Computed values

| crystal | space group | case | experimental value | functional | result |
|---|---|---|---|---|---|
| AlB3P4 | Cm, no. 8 | biaxially strained by +1.6% in the (010) plane, cell otherwise fixed | - | CHGNet 0.3.0 (machine-learned potential) | strain energy E_s 6.524 meV/atom; half-trace of the in-plane stress tensor (compression negative) 4.886 GPa |
| NaC | Immm, no. 71 | - | volume 18.05 Å³/atom (diffraction) | MS1 | V/N 17.6 Å³/atom |
| VPtSSe3 | Pm, no. 6 | - | - | PBEsol+DMFT | largest persistent d-electron local moment in the paramagnet 1.070 μ_B; max. d-shell μ_inst 1.973 μ_B |
| B19 TiPt | Pmma, no. 51 | [001] axis strained uniaxially by +4.5% | - | LAK | density of electronic states g(E) within roughly 0.2 eV on either side of the Fermi level 0.864 states/eV per atom; ⟨v_F⟩ 3.494 10⁵ m/s; strain energy E_s 22.80 meV/atom; applied uniaxial stress (σ > 0 for tension) 9.640 GPa |
| YHBr2 | P6_3/mmc, no. 194 | ε_biax = -1.2% in the (0001) plane | - | B3PW91 | computed smallest direct gap 5.100 eV |
| In2TiF6 | C2/m, no. 12 | shear strain of +1.5% between the [001] and [010] directions | - | DFT-PBEsol | ε(0) 27.8 |
| SrBi2S6 | P-31m, no. 162 | [1-100] axis strained uniaxially by +2% | - | DFT (r2SCAN) | a-axis length 6.755 Å; lattice constant c 6.548 Å; crystal density 4.559 g/cc; average nearest-neighbour interatomic distance 2.661 Å; shortest S–X distance (X in the first shell) 2.608 Å; first-shell S bond distance (max.) 2.639 Å |
| InGa4P4Sb | R3m | - | - | DFT (LDA) | formation energy per atom -0.28 eV per atom |
| CdO | Fm-3m, no. 225 | ε_biax = -1.5% in the (110) plane | unstrained CdO (Fm-3m): optical gap 2.5 eV (direct) | hybrid DFT (HSE06) | computed E_gap 0.87 eV |
| PdAg | P-6m2, no. 187 | - | - | BEEF-vdW | computed E_gap 0.00 eV |
| tetragonal BiOI | P4/nmm | - | volume 24.16 Å³/atom (diffraction) | BEEF-vdW | V/N 27.2 Å³/atom |
| Sr2Pt3Cu | R-3m, no. 166 | - | - | PET-OMat-S (machine-learned potential) | highest zone-center phonon frequency of the computed cell 187.2 cm-1 |